SevenNet-l3i5 (machine-learned potential) run on NiMo (P4/mmm) finished: arithmetic mean of the Voigt and Reuss shear moduli = 57.19 GPa, isotropic Young's modulus in the Voigt–Reuss–Hill (VRH) scheme = 160.7 GPa
MACE-MPA-0 (machine-learned potential) run on InB4AsSb4 (R3m) finished: arithmetic mean of the Voigt and Reuss shear moduli = 14.55 GPa, isotropic Young's modulus in the Voigt–Reuss–Hill (VRH) scheme = 40.06 GPa, C11 = 121.8 GPa, C12 = 52.14 GPa, C13 = 33.01 GPa, C33 = 55.19 GPa
MACE-MPA-0 (machine-learned potential) run on HfZrTi2N4 (Pmm2) finished: arithmetic mean of the Voigt and Reuss shear moduli = 152.6 GPa, isotropic Young's modulus in the Voigt–Reuss–Hill (VRH) scheme = 380.8 GPa
PET-OMAD-S (machine-learned potential) run on tetragonal In3P2As (I-4m2) finished: arithmetic mean of the Voigt and Reuss shear moduli = 29.12 GPa, isotropic Young's modulus in the Voigt–Reuss–Hill (VRH) scheme = 75.43 GPa, C11 = 107.6 GPa, C12 = 28.42 GPa, C13 = 48.86 GPa, C33 = 85.23 GPa
DFT (LDA) run on Au3Ag (Pm-3m), on the lattice of Au3Zn finished: arithmetic mean of the Voigt and Reuss shear moduli = 43.55 GPa, isotropic Young's modulus in the Voigt–Reuss–Hill (VRH) scheme = 122.5 GPa, C11 = 241.8 GPa, C12 = 204.2 GPa, C44 = 75.61 GPa, ν_VRH = 0.406
MACE-MPA-0 (machine-learned potential) run on rhombohedral Cd6As3Bi (R-3m) finished: arithmetic mean of the Voigt and Reuss shear moduli = 6.57 GPa, isotropic Young's modulus in the Voigt–Reuss–Hill (VRH) scheme = 18.51 GPa, C11 = 65.56 GPa, C12 = 45.54 GPa, C13 = 30.28 GPa, C33 = 26.86 GPa
MACE-MPA-0 (machine-learned potential) run on cubic SnN (tin nitride) (Fm-3m) finished: arithmetic mean of the Voigt and Reuss shear moduli = 58.83 GPa, isotropic Young's modulus in the Voigt–Reuss–Hill (VRH) scheme = 156.7 GPa, C11 = 253.2 GPa, C12 = 106.1 GPa, C44 = 50.65 GPa, ν_VRH = 0.332
PET-OMAD-S (machine-learned potential) run on monoclinic HfV3Si4 (hafnium vanadium silicide) (Pm) finished: arithmetic mean of the Voigt and Reuss shear moduli = 99.14 GPa, isotropic Young's modulus in the Voigt–Reuss–Hill (VRH) scheme = 248.4 GPa, ν_VRH = 0.253, longitudinal acoustic velocity (polycrystalline average) = 6.716 km s⁻¹, polycrystalline transverse sound velocity = 3.862 km s⁻¹, Debye temperature from elastic wave velocities = 531.7 K
PET-OMat-S (machine-learned potential) run on Sn6Pb2SSe5Te2 (Pm) finished: arithmetic mean of the Voigt and Reuss shear moduli = 10.32 GPa, isotropic Young's modulus in the Voigt–Reuss–Hill (VRH) scheme = 26.25 GPa, ν_VRH = 0.272, longitudinal acoustic velocity (polycrystalline average) = 2.293 km s⁻¹, polycrystalline transverse sound velocity = 1.284 km s⁻¹, Debye temperature from elastic wave velocities = 137.0 K
PET-OMAD-S (machine-learned potential) run on AuAg3In (R3m) finished: arithmetic mean of the Voigt and Reuss shear moduli = 30.23 GPa, isotropic Young's modulus in the Voigt–Reuss–Hill (VRH) scheme = 82.92 GPa, C11 = 139.7 GPa, C12 = 96.15 GPa, C13 = 84.26 GPa, C33 = 159.7 GPa
DFT-PBEsol run on SnAlS2F (P4/mmm) finished: arithmetic mean of the Voigt and Reuss shear moduli = 60.04 GPa, isotropic Young's modulus in the Voigt–Reuss–Hill (VRH) scheme = 148.7 GPa, C11 = 172.0 GPa, C12 = 66.94 GPa, C13 = 40.81 GPa, C33 = 212.8 GPa
PET-OMat-S+D3(BJ) (machine-learned potential) run on InN (indium nitride) finished: arithmetic mean of the Voigt and Reuss shear moduli = 56.57 GPa, isotropic Young's modulus in the Voigt–Reuss–Hill (VRH) scheme = 148.0 GPa, C11 = 211.0 GPa, C12 = 96.62 GPa, C13 = 84.03 GPa, C33 = 205.1 GPa [observed: C12 = 104 GPa (wurtzite, 300 K); InN (P63mc): C11 = 225 GPa (film, grazing-incidence inelastic x-ray scattering), C13 = 108 GPa (film, grazing-incidence inelastic x-ray scattering), C33 = 265 GPa (film, grazing-incidence inelastic x-ray scattering)]
SevenNet-l3i5 (machine-learned potential) run on rhombohedral SbRuFe2O6 (R3) finished: arithmetic mean of the Voigt and Reuss shear moduli = 54.33 GPa, isotropic Young's modulus in the Voigt–Reuss–Hill (VRH) scheme = 149.4 GPa, C11 = 298.2 GPa, C12 = 188.6 GPa, C13 = 165.2 GPa, C33 = 206.8 GPa
PET-OMat-S (machine-learned potential) run on cubic Na-Pt-In-Pb compound NaPtInPb (F-43m) finished: arithmetic mean of the Voigt and Reuss shear moduli = 12.98 GPa, isotropic Young's modulus in the Voigt–Reuss–Hill (VRH) scheme = 36.42 GPa, C11 = 72.26 GPa, C12 = 57.55 GPa, C44 = 18.98 GPa, ν_VRH = 0.403
DFT-PBE run on monoclinic ordered GaP0.5As0.5 (Cm), using the In2PAs cell parameters (remark: doubtful) finished: arithmetic mean of the Voigt and Reuss shear moduli = 28.97 GPa, isotropic Young's modulus in the Voigt–Reuss–Hill (VRH) scheme = 55.92 GPa, ν_VRH = -0.035, longitudinal acoustic velocity (polycrystalline average) = 3.924 km s⁻¹, polycrystalline transverse sound velocity = 2.821 km s⁻¹, Debye temperature from elastic wave velocities = 299.2 K
PET-MAD-S 1.6+D3(BJ) (machine-learned potential) run on monoclinic In3GaAlSb5 (indium gallium aluminum antimonide) (Cm) finished: arithmetic mean of the Voigt and Reuss shear moduli = 23.19 GPa, isotropic Young's modulus in the Voigt–Reuss–Hill (VRH) scheme = 59.63 GPa, ν_VRH = 0.286, hardness (Vickers, empirical estimate) = 3.501 GPa, longitudinal acoustic velocity (polycrystalline average) = 3.767 km s⁻¹, polycrystalline transverse sound velocity = 2.063 km s⁻¹